First-principles data

When HfZrTiSi4SbSe (Cmcm, #63) is calculated with r2SCAN, the crystal density is 6.39 g/cm³, the ΔE vs. competing phases is 63 meV atom⁻¹, the cohesion energy is 5.21 eV/atom and the electronic density of states at the Fermi level N(EF) is 0.30 per eV per atom.
When CaY2ThTe6 (P-31m) is calculated with r2SCAN+rVV10, the crystal density is 5.60 g/cm³, the ΔE vs. competing phases is 56 meV atom⁻¹ and the cohesion energy is 4.83 eV/atom.
When yttrium scandium vanadium nitride (Y7Sc4VN12) (Cm, #8) is calculated with r2SCANh, the crystal density is 5.40 g/cm³ and the ΔE vs. competing phases is 93 meV atom⁻¹.
When KRhP2O7 (P21/c) is calculated with r2SCAN+rVV10, the shear modulus is 47 GPa and the E is 115 GPa.
When lithium palladium oxide (LiPd3O4) (Pmmm, #47) is calculated with r2SCAN, the bulk modulus B is 140 GPa.
We ran r2SCAN+U on the (110) surface of MoO3 (I-42d) (on: anion) and found that its anion-site hydrogen adsorption energy ΔE_ads is -1.12 eV.
We ran r2SCAN on scandium hafnium molybdenum carbide (ScHfMo3C5) (P63mc, #186) and found that its cell volume per atom is 10.9 Å3/atom.
When Ca15Pd(O2)16 (I4/mmm, #139) is calculated with r2SCAN, the total magnetic moment per atom is 0.00 μB per atom.
When La3Bi5O8I4Cl4 (Pmm2) is calculated with r2SCAN+rVV10, the total magnetic moment per atom is 0.00 μB per atom.
We ran r2SCAN, without spin-orbit coupling, over all directions on Ba2Ge3SiO10 (P21) and found that its conduction-band effective mass is 0.50 m_e.
When intermetallic NiPd2Hg2Al2 (Cmmm, #65) is calculated with r2SCAN, the total magnetic moment per atom is 0.00 μB per atom.
We ran r2SCAN+rVV10 on neodymium cobalt germanide (NdCoGe) (P4/nmm, #129) (remark: 4f moments left out) and found that its total magnetic moment per atom is 0.00 μB per atom.
We ran r2SCAN on trimanganese silicide (P42/n, #86) and found that its ΔE vs. competing phases is 80 meV atom⁻¹ and its electronic density of states at the Fermi level N(EF) is 0.51 per eV per atom.
We ran r2SCAN on scandium zirconium tantalum carbide (ScZrTa2C4) (P2/m, #10) and found that its ΔEf is -0.88 eV/atom.
We ran HSE06 on zirconium tungstate (C2, #5) and found that its calculated minimum vertical gap between the valence and conduction bands is 3.96 eV. Experiment gives ZrW2O8 (P213) a band gap of 4.0 eV.
When aluminum silicide (Al3Si2) (P4132, #213) is calculated with r2SCAN, the crystal density is 3.03 g/cm³, the cohesion energy is 3.76 eV/atom and the electronic density of states at the Fermi level N(EF) is 0.367 per eV per atom.